Simulation summary

At the r²SCAN level, Ni substituting for Pd in Pd4Ag3Cu [C2/m] (1 in 16) shows a lattice parameter a of 5.540 Å, a lattice parameter b of 5.539 Å, a lattice parameter c of 8.397 Å, an average distance from the dopant site to its 12 nearest neighbors of 2.742 Å and a volumetric strain based on volume per atom of -0.843 %. At the LAK level, LiNaRbAsCl6 [R3] (remark: doubtful) shows a hole effective mass (harmonic mean over directions) of 5.717 m0. At the PET-OMat-S (machine-learned potential) level, HfTa4Nb5 [P4/mmm] shows a volume of 18.6 Å3/atom. At the rev-vdW-DF2 level, a neutral Pt-on-Se antisite (site 1 of 4) in Pt4SSe4Te3 [Pm] (24-atom cell) shows an electronic DOS in a window of about ±0.4 eV centered on the Fermi energy of 0.280 states/eV per atom. According to r²SCAN, Sn3Y5 [I4/mcm] has a ΔE_f of -0.82 eV atom⁻¹. In the lab, Sn3Y5 (P63/mcm) shows a formation enthalpy of -582.4 kJ/mol, or -0.7545 eV/atom (calorimetry). According to SOGGA, GaYN2 [P3121] has a hole effective mass (harmonic mean over directions) of 2.406 m0. According to HSE06, the (100) surface of InCu2Rh [I-4m2] (film thickness 5.8 Å) (remark: doubtful: it includes the strain energy of another functional's geometry) has an E_surf of 1.39 J/m². At the r2SCAN+SOC level, Pd at the Pt position (PdPt) (12-fold site) in Pt3SrP [C2/m] (substituted fraction x = 1/18) shows an electronic DOS in a window of about ±0.4 eV centered on the Fermi energy of 0.376 states/eV per atom.